orthorhombic AgY in Cmcm by GGA-PBEsol => formation enthalpy -0.32 eV atom⁻¹; vs measured: AgY (Pm-3m): formation enthalpy -53.6 kJ/mol
trigonal Cd₂BaP₂ in P-3m1 by PW91 => orientationally averaged effective hole mass (harmonic average) 0.164 mₑ
tetragonal Ru₂LaGe₂ in I4/mmm by MS2 => N(E) within ~0.2 eV of EF 0.448 states/eV per atom
rhombohedral GeSiCSn in R3m, -1% biaxial strain parallel to (0001) by GGA-PBE => lattice constant a 3.733 Å, lattice constant c 18.64 Å, mass per unit volume 5.127 g/cm3, avg. NN distance rNN 2.106 Å, shortest Si–neighbor distance in the first coordination shell 1.901 Å, distance from Si to its farthest first-shell neighbor 1.901 Å
Mn4InAlB4 in Cmmm by AM05 => N(E) within ~0.2 eV of EF 0.916 states/eV per atom, spin polarization P close to the Fermi level 14.96 %, maximum site-projected spin moment 0.913 Bohr magnetons
Sc3InGa2N6 in P3m1, -3.6% biaxial strain in the (0001) plane by r²SCAN => out-of-plane strain normal to (0001) 1.659 %
rhombohedral ordered Sc₀.₈In₀.₂N in R-3m by LDA => orientationally averaged effective hole mass (harmonic average) 0.383 mₑ
In2Ga3AlSb6 in P3m1 by GGA-PBEsol (remark: without LO-TO splitting) => highest optical phonon frequency at Γ 308 cm-1